Hf$_3$Nb$_2$N$_5$ (space group No. 166)
functional: PBEsol
mean atomic volume: 11.0 Å³ per atom

trigonal lithium metaniobate
functional: SevenNet-0 (machine-learned potential)
softest optical mode frequency at q = 0 (negative if unstable): 134.2 cm⁻¹

InAuSb$_2$ (space group No. 12)
functional: AM05
N(E) within ~0.2 eV of E$_F$: 0.454 states/eV per atom

gray selenium (Se)
functional: LDA
mean atomic volume: 22.9 Å³ per atom
measured: volume 27.10 Å³/atom (diffraction)

LaYAl$_2$O$_6$ (space group No. 155), under uniaxial strain of +1% in the [0001] direction
functional: PET-MAD-S 1.6 (machine-learned potential)
E$_{strain}$: 1.159 meV/atom
tension-positive uniaxial stress: 3.508 GPa

ordered Cd$_{0.5}$Hg$_{0.5}$Te (space group No. 156), under uniaxial strain of +2.4% in the [1-100] direction
functional: PBE
cell length a: 4.763 Å
unit-cell edge length c: 7.652 Å
mass density: 6.390 g/cm³
average nearest-neighbor distance: 2.878 Å
shortest center-to-vertex distance in the Te coordination polyhedron: 2.875 Å
first-shell Te bond distance (max.): 2.899 Å

TlAlAs$_2$ (space group No. 123), 4.5 GPa
functional: revPBE
remark: doubtful
N(E) within ~0.2 eV of E$_F$: 0.379 states/eV per atom

antiperovskite Sr3SnO (space group Pm-3m)
functional: optB86b-vdW
mean atomic volume: 26.9 Å³ per atom

antimony sulfide bromide (SbSBr) (space group No. 62), (010) in-plane biaxial strain of -1%
functional: PBE+D3(BJ)
directional harmonic mean hole mass ⟨1/m$_h$*⟩⁻¹: 0.658 m0
E$_{strain}$: 0.778 meV/atom
avg. in-plane stress (+ = tension): -0.437 GPa

CSi$_9$ (space group No. 119)
functional: r2SCAN
remark: doubtful: it includes the strain energy of another functional's geometry
heat of formation: 0.17 eV/atom

ordered Mg$_{0.75}$Zn$_{0.25}$O (space group No. 221), [001]–[110] shear strain: +1.2%
functional: HSE06@PBE
calculated band-gap energy: 4.01 eV

B2 PdTi (space group No. 221)
functional: PBE
N(E) within ~0.2 eV of E$_F$: 1.613 states/eV per atom
⟨v$_F$⟩: 3.431 10⁵ m/s
C$_{11}$: 122.9 GPa
C$_{12}$: 168.0 GPa
C$_{44}$: 45.51 GPa